First-principles data

Task: estimate the HSE result for kesterite Cu2ZnSnSe4 (I-4).
Answer: mean atomic volume 23.5 Å³ per atom
In the lab, Cu2ZnSnSe4 (I-42m) shows a volume of 22.93 Å³/atom (diffraction).

Task: estimate the r2SCAN+U result for SmAg7Mn7InF48 (P1).
Answer: formation enthalpy -2.25 eV/atom

Task: estimate the r²SCAN result for trigonal LaO (P-3m1) (remark: the magnetic order is undecided).
Answer: maximum local magnetic moment 0.07 Bohr magnetons, saturation magnetization 0.01 T and Fermi-level spin polarization magnitude 2 %

Q: What does r²SCAN give for the (301) surface of GdTiO3 (Pnma)?
A: The specific surface energy is 1.47 J m-2.

Q: What does HSE give for monoclinic V2Ni3O8 (P21/c)?
A: The maximum local magnetic moment is 1.70 Bohr magnetons, the saturation magnetization is 0.00 T and the E(lowest non-FM order) − E(FM) is -12 meV per magnetic atom.
As measured, V2Ni3O8 (Cmce) has an ordered moment of 2.4 μB (single crystal, for Ni, 0.1 K, single-crystal neutron diffraction).

Task: estimate the r2SCAN+rVV10 result for the tetragonal BiCe2O6 (105) surface (I4/mmm).
Answer: specific surface energy 1.13 J m-2

Task: estimate the r²SCAN result for Sc3Pb2N2 (R-3m).
Answer: mean atomic volume 18.7 Å³ per atom

Task: estimate the r²SCAN result for Co7Ni2 (P-31m).
Answer: net spin moment 1.58 μ_B/atom